DFT results

crystal; space group; functional; atomic volume [A^3/atom]; measured
Al₆Ca₅O₁₄; Cmc2₁; r2SCAN0; 12.6; volume 12.70 Å³/atom (diffraction)